{"formula": "CsGdZnTe₃", "sg": "Cmcm", "expt.": "volume = 35.98 Å³/atom (153 K, diffraction)", "xc": "r2SCAN+D3", "volume [Å³ per atom]": 36}
{"formula": "Sm₄GaSbS₉", "sg": "Aea2", "expt.": "optical gap = 2.23 eV (orthorhombic)", "xc": "B3LYP", "remark": "4f levels left out", "calculated band gap [eV]": 3.5}
{"formula": "Tl₂Hg₃S₄", "sg": "C2/c", "expt.": "volume = 25.07 Å³/atom (293 K, diffraction)", "xc": "PBE+D3", "volume [Å³ per atom]": 26}
{"formula": "Heusler Pd₂HfAl", "xc": "HSE06+D3", "energy of formation [eV per atom]": -1.0}
{"formula": "alpha-iron tetraphosphide", "xc": "r2SCAN+rVV10", "lattice constant a [Å]": 4.605, "lattice constant b [Å]": 13.613, "lattice constant c [Å]": 6.979, "cell angle β [degrees]": 101.56}
{"formula": "Gd5Si3", "sg": "P63/mcm", "xc": "HSE", "spin moment of Gd [μB]": 7.32}
{"formula": "Cu2O(SO4)", "sg": "C2/m", "xc": "revTPSS", "calculated band gap [eV]": 0.5}
{"formula": "tetragonal cerium dicarbide", "sg": "I4/mmm", "xc": "r2SCAN0", "remark": "in its own antiferromagnetic order", "net moment [μB per atom]": 0.0}
{"formula": "BaMn₂As₂ (barium manganese arsenide)", "sg": "I4/mmm", "xc": "optB88-vdW", "calculated least direct gap [eV]": 0.26}
{"formula": "B2 PdIn", "expt.": "a = 3.246 Å (CsCl type)", "xc": "GGA-PBE", "lattice constant a [Å]": 3.305}
{"formula": "Fe2CoGa", "sg": "F-43m", "expt.": "Fe2CoGa (L2_1, Fm-3m): saturation moment per atom = 1.27 μB", "xc": "HSEsol", "net moment [μB per atom]": 1.8}
{"formula": "1T-chromium ditelluride", "xc": "rVV10", "energy of formation [eV per atom]": -0.1}
{"formula": "LaTi₂Al₂₀", "sg": "Fd3̄m", "xc": "SCAN", "net moment [μB per atom]": 0.0}
{"formula": "tetragonal bismuth oxyiodide", "xc": "HSE06+D3", "remark": "the highest polar mode's", "TO phonon at Γ [cm⁻¹]": 462}
{"formula": "orthorhombic lanthanum gallate", "expt.": "bulk modulus = 165 GPa (second-order Birch-Murnaghan fit to published V-P data)", "xc": "PET-OMat, Reuss's bound at 300 K, on a structure that the potential relaxed and DFT didn't", "bulk modulus [GPa]": 146}
{"formula": "gupeiite (triiron silicide)", "expt.": "formation enthalpy = -103.2 kJ/mol, or -0.2674 eV/atom (298 K, calorimetry by Sommer)", "xc": "HSE", "energy of formation [eV per atom]": -0.1}